Pt2TiS3Se3 (space group Cm, No. 8), (001)-plane biaxial strain: -2.25% by RS-DDH => theoretical lowest direct band-gap energy E_dir 0.810 eV
Al2Hf (space group P6/mmm, No. 191), with the lattice vectors of YAl2 by TM => near-Fermi-level density of states (DOS, window half-width ≈ 0.2 eV) 0.451 states/eV per atom, mean Fermi speed 6.504 10⁵ m/s
PdRuO2 (space group R-3m, No. 166) by vdW-DF3-opt1 => near-Fermi-level density of states (DOS, window half-width ≈ 0.2 eV) 0.758 states/eV per atom, mean Fermi speed 3.213 10⁵ m/s
Ag3Sn (space group Pmm2) by DFT (PBEsol) => electron-phonon resistivity at 300 K 8 μΩ·cm [experiment: Ag3Sn (Cu3Ti type (oP8), Pmmn): resistivity = 12.5 μΩ cm]
Ti4Te3Se (space group C2) by hybrid DFT (HSE06) => VRH shear modulus G 66.61 GPa, Young's modulus (Voigt–Reuss–Hill average) 166.1 GPa, Poisson's ratio (Voigt–Reuss–Hill average) 0.246, longitudinal wave speed cL in a polycrystal 5.363 km s⁻¹, polycrystalline shear wave velocity 3.111 km s⁻¹, Debye temperature ΘD from the average sound velocity 380.6 K
Ba5Bi2OSe (space group P4/mmm) by DFT (r2SCAN) => theoretical electronic band gap 0.8 eV
AgTeF6 (space group Fm-3m, No. 225), (111)-plane biaxial strain: +1.6% by DFT (PBEsol) => average volume per atom 20 A^3/atom
Na2CaSnSTe3 (space group Cm) by DFT (r2SCAN) => VRH shear modulus G 5.09 GPa, Young's modulus (Voigt–Reuss–Hill average) 14.17 GPa, Poisson's ratio (Voigt–Reuss–Hill average) 0.392, longitudinal wave speed cL in a polycrystal 2.883 km s⁻¹, polycrystalline shear wave velocity 1.215 km s⁻¹
CuAuK2S2 (space group C2/m, No. 12) by SevenNet-l3i5 (machine-learned potential) => enthalpy of formation -0.8 eV atom⁻¹
InZnRh2 (space group P4/mmm, No. 123), (110)-plane biaxial strain: -1% by hybrid DFT (HSE06) => theoretical electronic band gap 0.0 eV
AlScLi2O4 (space group I-42m, No. 121) by PET-OMAD-S (machine-learned potential) => elastic modulus C44 65.79 GPa, Poisson's ratio (Voigt–Reuss–Hill average) 0.288, longitudinal wave speed cL in a polycrystal 7.301 km s⁻¹, polycrystalline shear wave velocity 3.984 km s⁻¹, Debye temperature ΘD from the average sound velocity 595.7 K
alpha-molybdenum monoboride, (100)-plane biaxial strain: +0.8% by r2SCAN+rVV10+SOC => average volume per atom 10 A^3/atom [experiment: unstrained MoB (I41/amd): volume = 10.23 Å³/atom (diffraction)]
Sr2Sc2O5 (space group C2/m) by PET-OMat-S (machine-learned potential) => average volume per atom 14 A^3/atom
ordered Cd0.5Zn0.5In2O4 (space group R3m, No. 160), (0001)-plane biaxial strain: -0.8% by DFT (r2SCAN) => lowest optical phonon frequency at Γ (imaginary shown as negative) 83.05 1/cm
ordered BiTa0.5Nb0.5O4 (space group C2, No. 5) by r2SCAN+D3(BJ) => static εr 53
ordered Mg0.5Zn0.5SnSe1.5Te0.5 (space group Cm, No. 8) by DFT-LDA => average volume per atom 26 A^3/atom
ordered Mg0.4Cd0.6Se (space group R-3m, No. 166), sheared by +3.6% between the [1-100] and [11-20] axes by PET-OMAD-S (machine-learned potential) => strain energy per atom 2.963 meV atom⁻¹, shear stress 1.224 GPa
LiO2Cl (space group Cmcm), at 2 GPa by rVV10 (remark: without LO-TO splitting) => highest Γ-point phonon frequency 776 1/cm
Zn2Rb2OSe2 (space group C2/m, No. 12), +2% [100] uniaxial strain by DFT (PBEsol) => static εr 10
BiNaK2 (space group P6_3/mmc, No. 194), (0001)-plane biaxial strain: -3% by hybrid DFT (HSE06) => average volume per atom 38 A^3/atom
Y3LaP4 (space group Pm-3m, No. 221) by DFT (PBEsol) => enthalpy of formation -1.6 eV atom⁻¹
MgZnSe2 (space group P3m1), -3% uniaxial strain along [0001] by hybrid DFT (HSE06) => theoretical electronic band gap 2.7 eV
AlTi3Zr2 (space group R-3m, No. 166) by DFT (PBEsol) (remark: doubtful) => intraband plasma frequency ωp (E ∥ c) 3.087 eV, c-axis resistivity–mean free path product 12.04 10⁻¹⁶ Ω m²
LuRhPt (space group Imma) by hybrid DFT (HSE06) => near-Fermi-level density of states (DOS, window half-width ≈ 0.2 eV) 0.705 states/eV per atom
WTaSe3S (space group Pm, No. 6) by rVV10 => theoretical electronic band gap 0.0 eV
Al3CuPt2 (space group P-3m1, No. 164) by r2SCAN-L => near-Fermi-level density of states (DOS, window half-width ≈ 0.2 eV) 0.230 states/eV per atom
titanium(IV) oxide (space group Pna2_1, No. 33) by HISS => theoretical electronic band gap 5.8 eV [experiment: TiO2 (anatase, I41/amd): band gap = 3.2 eV (bulk value)]
tetrapalladium sulfide (space group P-42_1c, No. 114), uniaxial [100] strain of +3.6%, laterally clamped by PET-OMat-S (machine-learned potential) => lowest optical phonon frequency at Γ (imaginary shown as negative) 34.24 1/cm
Ni2RuW (space group P4/mmm, No. 123) by MS2 => theoretical electronic band gap 0.0 eV
PdCsCl3 (space group C2/m, No. 12) by DFT (PBEsol) (remark: doubtful) => average electron effective mass 3.51 m_0
ordered Cd0.2Mg0.4Zn0.4S0.2Te0.8 (space group Cm, No. 8) by HSE12 => average electron effective mass 0.17 m_0
ZnBe3At8 (space group C2, No. 5) by HSE06+D3 => highest Gamma-point phonon wavenumber of the calculated cell 456.0 1/cm, energy relative to the composition-weighted average of BeAt2 and ZnAt2 in their Ibam forms 3.948 meV atom⁻¹